Computed values

Ag1 Na1 O4 Sc2 (P$\bar{3}$m1, trigonal) | r2SCAN+rVV10 | volume per atom 12.5 Å³ per atom
P1 S4 Zr3 (R$\bar{3}$m, rhombohedral) | r2SCAN meta-GGA | ΔH$_{f}$ -1.61 eV per atom
CsGaSe$_{2}$-mC64 (C2/c, monoclinic) | r2SCAN+rVV10 | volume per atom 31.5 Å³ per atom
O7 P2 Sn1 (P6$_{3}$/m, hexagonal) | HSE06 hybrid DFT | computed minimum direct energy gap 6.38 eV | computed fundamental gap including spin–orbit effects 6.38 eV
B4 Hf2 N4 Zr5 (R$\bar{3}$m, rhombohedral), (10$\bar{1}$7) facet | DFT (PBEsol) | work function φ 3.52 eV
Mg1 Ni1 O2 (R$\bar{3}$m, rhombohedral) | HSE06 hybrid DFT | computed minimum direct energy gap 5.24 eV | theoretical density 5.21 g/cm³ | decomposition energy ΔE$_{d}$ (compound minus competing phases) 11 meV/atom
Bi2 Hg1 O4 (P2$_{1}$/c, monoclinic) | r2SCAN+D4 | theoretical density 9.02 g/cm³ | decomposition energy ΔE$_{d}$ (compound minus competing phases) 64 meV/atom
Cu2MgMn2O6 (C2/m) | r2SCAN+U | ΔH$_{f}$ -1.74 eV per atom
Bi6 Mo2 O15 (P1, triclinic) | r2SCAN+rVV10 | energy per unit area required to peel a layer from the bulk 45.0 meV Å⁻² | non-dispersion part of the exfoliation energy 26.4 meV Å⁻²
V1 Zn4 Zr1 (P6$_{3}$mc, hexagonal), (10$\bar{1}$2) facet | r2SCAN meta-GGA | surface energy 1.81 J m⁻²
Al1 La1 O6 Sr1 Ti1 (P4mm, tetragonal) | HSE06 hybrid DFT | computed E$_{gap}$ 3.24 eV
cubic perovskite AgZnF$_{3}$ | r2SCAN meta-GGA | volume per atom 12.7 Å³ per atom [observed: volume = 11.77 Å³/atom (diffraction)]